DFT results

Task: estimate the DFT-HSE06 result for zinc-blende MgSe (under biaxial strain of +0.75% in the (111) plane).
Answer: calculated band gap 3.54 eV
In experiments on unstrained MgSe (zinc blende, F-43m), the band gap is 4.05 eV (300 K).

Q: What does DFT-PBEsol give for LiTlZrF6 (P312)?
A: The calculated band gap is 5.44 eV.

Task: estimate the DFT-HSE06 result for MgCdNb2S7 (magnesium cadmium niobium sulfide) (C2).
Answer: calculated band gap 1.23 eV

Task: estimate the DFT-PBEsol result for Rb2KIrCl6 (I4/m).
Answer: calculated band gap 1.97 eV

Q: What does DFT-HSE06 give for SrSiO3 (Pm-3m) (-1.5% uniaxial strain along [110])?
A: The calculated band gap is 4.74 eV.

Task: estimate the DFT-HSE06 result for In2AsBi (I-42d).
Answer: calculated band gap 0.00 eV

Q: What does rev-vdW-DF2 give for Te2O3F2 (P-1)?
A: The calculated band gap is 3.41 eV.

Task: estimate the MS0 result for Au2In2S3Se (C2).
Answer: calculated band gap 1.79 eV

Task: estimate the HISS result for anticotunnite Li2O (uniaxially strained by -1% along [010]).
Answer: calculated band gap 8.71 eV
As measured, unstrained Li2O (Fm-3m) has a band gap of 8.0 eV.

Task: estimate the DFT-r2SCAN result for ZnPb4Se2Te3 (I-4m2) (keeping the ZnHg4Se2Te3 lattice).
Answer: calculated band gap 0.00 eV

Task: estimate the MS2 result for LaTaN2Se (P4mm).
Answer: calculated band gap 0.80 eV

Q: What does DD-r²SCANH give for RbPbTlBr6 (rubidium lead thallium bromide) (P312) (under biaxial strain of -0.75% in the (11-20) plane)?
A: The calculated band gap is 3.30 eV.

Task: estimate the DFT-HSE06 result for CaBi2HfO6 (R3) (-3.6% biaxial strain in the (0001) plane, other dimensions held).
Answer: calculated band gap 4.27 eV

Q: What does r²SCAN+rVV10 give for PtPdSe4 (platinum palladium selenide) (P21/c) (+4.5% biaxial strain parallel to (001), zero out-of-plane strain) (remark: doubtful: the gap is so narrow that the bands may be crossed or inverted)?
A: The calculated band gap is 0.09 eV.

Task: estimate the HSE03 result for Co2PdSn4 (R-3m) (+1.5% biaxial strain in the (0001) plane).
Answer: calculated band gap 0.00 eV

Q: What does DFT-HSE06 give for CaCoAlSi2 (calcium cobalt aluminum silicide) (I-4m2)?
A: The calculated band gap is 0.00 eV.